Calculated properties

## CdZn3S4 in P-43m
PBE0@PBE results
calculated maximum bandgap in the neighbourhood of the Fermi energy: 3.479 eV
calculated electronic gap between occupied and empty levels: 3.479 eV
experiment: Cd0.25Zn0.75S (alloy, P63mc): band gap = 3.2 eV (film, optical absorption)

## CsRb2TaO8 in I-42m
LDA results
GH: 16.13 GPa
E_VRH: 42.93 GPa
stiffness matrix element C11: 90.32 GPa
stiffness matrix element C12: 40.99 GPa
stiffness matrix element C13: 17.51 GPa
stiffness matrix element C33: 61.57 GPa

## WMo5(1 0 0) surface in C2/m, 3.8-Å-thick slab
PBEsol results
E_surf: 3.27 J/m2

## BaMnGe in P4/nmm, (100) surface, 5.9 Å film
LDA results
remark: doubtful: this method may have relaxed the cell to another structure than the given one
E_surf: 0.84 J/m2

## HfSn3O8 in I-42m
MACE-MPA-0+D3(BJ) (machine-learned potential) results
ΔEf: -2.28 eV per atom

## IrInBi in F-43m, (110) surface, 6.8 Å film
PBEsol results
work function Φ: 4.36 eV

## InSn, film, in (010) orientation,, ≈10-Å-thick layer, film plane {110} in the underlying cubic frame, outermost In exchanged for Al
WC results
remark: doubtful
electronic density of states near the Fermi level (within about 0.2 eV): 0.474 states/eV per atom

## Nb3InN4 in Pm-3m
PBEsol results
average volume per atom: 11.1 A^3/atom

## WMoSe4 in C2/m, sheet, 1 layer
HSE06@PBE results
electron affinity: 3.28 eV

## CdZnO2 in R3m
PBEsol results
average volume per atom: 13.9 A^3/atom

## BaBiO2Br(1 0 0) surface in I4mm, 4.1-Å-thick slab
PBE results
valence band maximum below the vacuum level: 5.49 eV

## CdZnW2O8 in P2
RPBE results
calculated maximum bandgap in the neighbourhood of the Fermi energy: 2.937 eV
calculated electronic gap between occupied and empty levels: 2.937 eV

## HfZrCN in R3m, (11-20) surface, 4.9 Å film
PBEsol results
E_surf: 3.50 J/m2

## ZnO(10-10) surface, 11.2-Å-thick slab
PW91 results
valence band maximum below the vacuum level: 5.83 eV
experiment: ionisation energy = 8 eV ((10-10) face)

## Na2Ti2Sb2O in I4/mmm, neutral Na antisite on the Ti site, supercell size: 35 atoms, reference: pure elements
PET-OMat-S (machine-learned potential) results
ΔEf: 1.12 eV

## Re3MoO12 in P4/mmm, neutral native Re interstitial, supercell size: 32 atoms, reference: pure elements
PBEsol results
remark: doubtful: the cell isn't fully relaxed
ΔEf: 3.37 eV

## Sn2Ge6TeSSe6 in Cm
HSE06 results
calculated energy band gap: 1.23 eV

## 2H-MoTe2 in P63/mmc, ultrathin sheet, 2-layer slab
LDA results
energy of cleavage: 0.25 J/m2

## L10 FeNi in P4/mmm, (110) surface, 3.5 Å film
PBEsol results
E_surf: 2.73 J/m2

## Ta2WCN2 in Pm
PET-OMat-S (machine-learned potential) results
average volume per atom: 10.8 A^3/atom

## InAlSb2 in R3m, S incorporated on the Sb sublattice (next to 3 Al and 1 In), site fraction 1/14
PBE results
remark: doubtful
substitutional energy: -0.15 eV

## γ′-Co3Al(1 1 1) surface, 4.1-Å-thick slab
RPBE results
electronic density of states near the Fermi level (within about 0.2 eV): 1.080 states/eV per atom
spin polarization ratio near the Fermi energy: -73.97 %
highest spin magnetic moment among all atomic sites: 1.512 μB

## La2YH6F3 in R-3m
PBEsol results
average volume per atom: 15.9 A^3/atom

## CsOs2O6 in I41/amd, K incorporated on the Cs sublattice, site fraction 1/4
PBEsol results
substitutional energy: 0.36 eV

## TiCoBi(1 1 0) surface in F-43m, 8.4-Å-thick slab
r²SCAN results
electron affinity: 3.91 eV

## YSc3B8 in P6/mmm
PBEsol results
average volume per atom: 10.3 A^3/atom

## Sn3SeTe2 in P-3m1, Cl substituting for Se, 1 in 4
r²SCAN results
remark: doubtful: the moment doesn't fit the electron count, so bands are partly filled on this k-mesh
calculated electronic gap between occupied and empty levels: 0.000 eV

## BaThTe4(1 1 0) surface in C2/m, 17.1-Å-thick slab
MACE-MPA-0 (machine-learned potential) results
E_surf: 0.43 J/m2

## GeSiN2O in Cc, Al substituting for Ge, 16.7% Al
PBE+D3 results
total spin moment per cell: 0.996 μB
highest spin magnetic moment among all atomic sites: 0.070 μB

## YBr3 in C2/m, ultrathin sheet, 3-layer slab
PBE+D3(BJ) results
electron affinity: 3.60 eV

## InBi(1 0 0) surface in P4/nmm, 9.8-Å-thick slab
PBE results
remark: doubtful: it includes the strain energy of another functional's geometry
E_surf: 0.38 J/m2

## B2 IrAl(1 1 0) surface, 4.2-Å-thick slab
LDA results
average nearest-neighbor distance: 2.573 Å
separation of the film's two opposite outermost atomic planes: 2.212 Å
minimum nearest-neighbour distance: 2.573 Å